Sr2ZrO4 [Pbam, #55] by r2SCAN meta-GGA → rms displacement along one axis at 0 K (Sr) 0.038 Å, rms displacement along one axis at 0 K (Zr) 0.034 Å, rms displacement along one axis at 0 K (O) 0.056 Å
SrSiAs2 [I-42d, #122] by r2SCAN+rVV10 and r2SCAN → elastic constant (C11) 124 GPa, elastic constant (C12) 48.2 GPa, elastic constant (C13) 33.4 GPa, elastic constant (C33) 51.1 GPa, elastic constant (C44) 22.9 GPa, elastic constant (C66) 15.7 GPa
YAgTe2 [P-421m, #113], for T = 300 K by r2SCAN+rVV10 → lattice thermal conductivity within one 100 nm grain (a) 0.91 W/(m K), lattice thermal conductivity within one 100 nm grain (b) 0.91 W/(m K), lattice thermal conductivity within one 100 nm grain (c) 0.69 W/(m K)
K2MgH4 [I4/mmm, #139], for T = 300 K by r2SCAN meta-GGA → lattice thermal conductivity 9.2 W/(m K), isotopically pure lattice thermal conductivity 9.4 W/(m K), lattice thermal conductivity in 100 nm grains 5.0 W/(m K), lattice thermal diffusivity 5.7 mm²/s, isochoric heat capacity 1.62 MJ/(m³ K), heat capacity weighted anharmonic linewidth percent of frequency 3.4
Zr2MoO6 [P-1, #2] by r2SCAN+U (remark: without LO-TO splitting) → highest zone-center phonon frequency 778 cm⁻¹
LiGaO2 [Pna21] by r2SCAN meta-GGA → strongest Raman line 508 cm-1, strongest Raman line percent of area 42, strongest Raman line efficiency 78 ×10⁻⁹ per cm per sr, total Raman efficiency 190 ×10⁻⁹ per cm per sr, mean electronic permittivity 3.11 [measured: electronic permittivity 3.05 (along a)]
BaWO4 [P21/c, #14] by r2SCAN meta-GGA → rms displacement at 298 K (Ba, a) 0.091 Å, rms displacement at 298 K (Ba, b) 0.093 Å, rms displacement at 298 K (Ba, c) 0.106 Å, rms displacement at 298 K (W, a) 0.073 Å, rms displacement at 298 K (W, b) 0.070 Å, rms displacement at 298 K (W, c) 0.073 Å
LiMnVO4 [Cmcm] by r2SCAN+U → mean on site force constant (Li) 61 N/m, mean on site force constant (Mn) 129 N/m, mean on site force constant (V) 783 N/m, mean on site force constant (O) 228 N/m